Simulation summary

Formula, Space group, Case, Method, Remark, Result, expt.
LiAuF₆, "R-3, No. 148", +1.6% biaxial strain in the (0001) plane, SevenNet-0 (machine-learned potential), -, E_strained − E_unstrained 0.388 meV per atom; average in-plane stress (σxx + σyy)/2 (tensile > 0) 0.227 GPa, -
TaNb₃As₂P₂, "Pmm2, No. 25", -, r²SCAN, -, enthalpy of formation -0.90 eV per atom, -
PbZnS2, I4/mcm, -, PET-MAD-S 1.6 (machine-learned potential), -, V/N 21.0 Å^3/atom, -
Ba₃Al₂Si₂, "Immm, No. 71", -, GGA-PBE, -, V/N 31.6 Å^3/atom, volume = 29.86 Å³/atom (diffraction)
YSc₂N₃, "I4/mmm, No. 139", -, PET-OMat-S (machine-learned potential), -, polycrystalline shear modulus in the Voigt-Reuss-Hill approximation 133.2 GPa; VRH-averaged elastic modulus E 318.0 GPa; stiffness matrix element C11 353.9 GPa; stiffness matrix element C12 72.84 GPa; stiffness matrix element C13 89.52 GPa; stiffness matrix element C33 345.5 GPa, -
MoWO5, Amm2, -, GGA-PBEsol, -, density of states within about 0.2 eV of the Fermi energy 0.299 states/eV per atom, -
Cu₂CrSnS₄, "I-42m, No. 121", -, GGA-PBEsol, -, magnetization M 0.26 Bohr magnetons per atom, -
CaSrTi₂O₆, "Pmm2, No. 25", -, r²SCAN, -, calculated minimum direct energy gap 2.708 eV, -
YTaFe₄, "P-6m2, No. 187", no spin, r²SCAN, doubtful: it includes the strain energy of another functional's geometry, energy relative to the ferromagnetically initialized state 587.0 meV per Fe atom, -
La₂AgGe₃Si₃, "Amm2, No. 38", -, GGA-PBEsol, -, density of states within about 0.2 eV of the Fermi energy 0.269 states/eV per atom, -
Cd₂SeTe, "P3m1, No. 156", -, GGA-PBEsol, -, polycrystalline shear modulus in the Voigt-Reuss-Hill approximation 14.00 GPa; VRH-averaged elastic modulus E 38.09 GPa; stiffness matrix element C11 65.14 GPa; stiffness matrix element C12 37.88 GPa; stiffness matrix element C13 32.00 GPa, -
Mg₆WTeO₁₂, "R-3, No. 148", -, SevenNet-l3i5 (machine-learned potential), -, polycrystalline shear modulus in the Voigt-Reuss-Hill approximation 58.08 GPa; VRH-averaged elastic modulus E 150.5 GPa; stiffness matrix element C11 210.0 GPa; stiffness matrix element C12 89.58 GPa; stiffness matrix element C13 81.03 GPa; stiffness matrix element C33 183.6 GPa, -